DFT results

PBEsol run on Ge3Si (space group C2/m) finished: calculated band gap = 0.21 eV
GW (G0W0@PBE) run on ZrSiO4 (space group F-43m) finished: calculated band gap = 6.90 eV [measured: ZrSiO4 (I41/amd): band gap 7.1 eV (estimate from synchrotron-excited luminescence spectra)]
PBE0@PBE run on MgAs2O6 (space group P-421m) finished: calculated band gap = 2.49 eV
PBE run on NbSi2 (space group Fm-3m) finished: calculated band gap = 0.00 eV [measured: NbSi2 (P6222): band gap 0 eV (a metal, no gap)]
HSE06@PBE run on Ca2MgZnN2I2 (space group Cmm2) finished: calculated band gap = 1.71 eV
GW (G0W0@PBE) run on ZB InP, +2% biaxial strain in (001), no Poisson relaxation finished: calculated band gap = 0.57 eV [measured: unstrained InP (cubic (-43m), F-43m): band gap 1.35 eV]
HSEsol run on LiF2 (space group Cmce) finished: calculated band gap = 0.00 eV
PBE+D3(BJ) run on HfTiS4 (space group P2/m), shear strain of +2.25% between the [010] and [001] directions (remark: doubtful: the gap is so narrow that the bands may be crossed or inverted) finished: calculated band gap = 0.09 eV
PBE0@PBE run on In3AlN4 (space group Pm), under biaxial strain of +0.75% in the (100) plane finished: calculated band gap = 1.97 eV
PBEsol run on layered perovskite Sr2RuO4 finished: calculated band gap = 0.00 eV
PBE run on In3PAsBi (space group Pm), under biaxial strain of -0.8% in the (001) plane finished: calculated band gap = 0.00 eV
LDA run on SrAl2HfO6 (space group Imm2), under uniaxial strain of -4.5% in the [100] direction, other dimensions fixed finished: calculated band gap = 3.95 eV